First-principles data

Bi2Sb2Se3Te3 (Cm), sheet, 1-layer; r2SCAN+D3(BJ) (remark: doubtful); conduction band minimum below the vacuum level 4.8 eV
MgGeAs2 (magnesium germanium diarsenide) (Pna21), (010) facet, d_slab = 8.4 Å; PBEsol; conduction band minimum below the vacuum level 4.2 eV
B-Ta2O5 (C2/c), (001) surface, 13.4 Å film; optB86b-vdW; conduction band minimum below the vacuum level 5.7 eV; vs lab value: Ta2O5 (phase not stated): electron affinity 3.2 eV
BiSeI (bismuth selenide iodide) (Pnma), (010) facet, d_slab = 8.5 Å; PBEsol; conduction band minimum below the vacuum level 4.2 eV; vs lab value: BiSeI (Pnma): electron affinity 4.1 eV (film, UPS ionisation energy minus the measured optical gap)
MgZnO2 (P3m1), (11-20) facet, d_slab = 4.9 Å; PW91; conduction band minimum below the vacuum level 3.4 eV
KYF4 (potassium yttrium tetrafluoride), (11-20) film, ≈8-Å-thick layer with the outermost K substituted by Na, indices in the ordered crystal's lattice basis; r²SCAN; conduction band minimum below the vacuum level 1.0 eV
MoO2 (molybdenum(IV) oxide), sheet; optB88-vdW; conduction band minimum below the vacuum level 6.3 eV
GeSiO4 (P-421m), (100) facet, d_slab = 6.5 Å; PBEsol; conduction band minimum below the vacuum level 5.5 eV
TlSe-type thallium indium telluride, (101) facet, d_slab = 5.4 Å; PBE; conduction band minimum below the vacuum level 3.9 eV
GaAl4As5 (I-4), (100) facet, d_slab = 13.5 Å; PBE+D3; conduction band minimum below the vacuum level 4.3 eV
Hg3S2Te (P3m1), (11-20) surface, 4.4 Å film; PBEsol; conduction band minimum below the vacuum level 3.9 eV
As (arsenic) (Cmce), sheet, 1-layer; r2SCAN+D3(BJ); conduction band minimum below the vacuum level 3.8 eV
Ag2Se (P212121), (001) surface, 7.7 Å film; PBE; conduction band minimum below the vacuum level 4.6 eV
SnSiO4 (Cmmm), (010) facet, d_slab = 6.4 Å; r²SCAN; conduction band minimum below the vacuum level 5.5 eV
Cd3SSeTe (Imm2), (010) facet, d_slab = 11.1 Å; PBEsol; conduction band minimum below the vacuum level 4.5 eV
laurionite-type HPbOBr, (100) facet, d_slab = 7.3 Å; PBEsol; conduction band minimum below the vacuum level 3.7 eV
MoS2 (moly disulfide), neutral Mo antisite on the S site (MoS) in a sheet, cell size N_atoms = 36; AM05 (remark: doubtful); conduction band minimum below the vacuum level 4.4 eV
InSbSTe2 (R3m), sheet, 1-layer; MS2 (remark: doubtful); conduction band minimum below the vacuum level 5.2 eV
θ-aluminum(III) oxide (C2/m), (100) facet, d_slab = 11.6 Å; PBEsol; conduction band minimum below the vacuum level 2.7 eV; vs lab value: Al2O3 (phase not stated): electron affinity 1.92 eV
CdI2-type hafnium(IV) sulfide, sheet, 3 monolayers; HSE06; conduction band minimum below the vacuum level 5.0 eV
PbBrI (R3m), sheet, 2 monolayers; rev-vdW-DF2 (remark: doubtful); conduction band minimum below the vacuum level 4.5 eV
ScAlO3 (scandium orthoaluminate) (R3c), (11-20) facet, d_slab = 7.6 Å; PBE; conduction band minimum below the vacuum level 2.7 eV
AlGaPAs (Pmc21), (010) facet, d_slab = 20.4 Å; HSE06@PBE; conduction band minimum below the vacuum level 3.9 eV
WMoS4 (C2/m), sheet, 3 monolayers; HSE06@PBE; conduction band minimum below the vacuum level 3.9 eV
PbTe (lead monotelluride), (010) film, slab thickness of about 8 Å; HSEsol; conduction band minimum below the vacuum level 4.1 eV
Ga3P2As (P3m1), (11-20) facet, d_slab = 5.9 Å; PBE; conduction band minimum below the vacuum level 4.8 eV
CaMg2Bi2 (P-3m1), (0001) facet, d_slab = 22.8 Å; PBEsol; conduction band minimum below the vacuum level 3.2 eV
InGaSSe (R3m), sheet, 2 monolayers; r2SCAN+D3(BJ) (remark: doubtful); conduction band minimum below the vacuum level 4.8 eV
GaAlN2 (P3m1), (11-20) facet, d_slab = 6.3 Å; PBE; conduction band minimum below the vacuum level 3.7 eV
delta-gallium monoselenide (P63mc), sheet, 1-layer; LDA; conduction band minimum below the vacuum level 4.2 eV; vs lab value: GaSe (phase not stated): electron affinity 3.35 eV
Hf3Zr2S10 (C2/m), sheet, 1-layer; LDA; conduction band minimum below the vacuum level 5.5 eV
Sb4Se3Te3 (C2/m), sheet, 1-layer; rev-vdW-DF2; conduction band minimum below the vacuum level 4.8 eV